* hexagonal Os (osmium) in P6_3/mmc: DFT (r2SCAN) elastic Debye temperature 480.4 K [measured: Debye temperature 500 K (low-temperature value)]
* TiMoC2 in P4/mmm, on the lattice of TiZrC2: DFT (r2SCAN) elastic Debye temperature 699.1 K
* hcp Li in P63/mmc, +2% uniaxial strain along [11-20]: r²SCAN+rVV10 volume 21.1 Å³/atom [measured: unstrained Li (P63/mmc): volume 21.34 Å³/atom (78 K, diffraction)]
* zinc-blende ZnSe in F-43m, -2% uniaxial strain parallel to [111]: DFT (PBEsol) lattice constant a 5.621 Å, density 5.402 g/cm³, mean distance to the nearest neighbour 2.423 Å, shortest distance from Se to its first shell of neighbours 2.423 Å, longest distance from Se to its first shell of neighbours 2.438 Å, mean transverse strain 0.524 % [measured: unstrained ZnSe (zincblende, F-43m): a = 5.67 Å (300 K), density 5.27 g/cm³]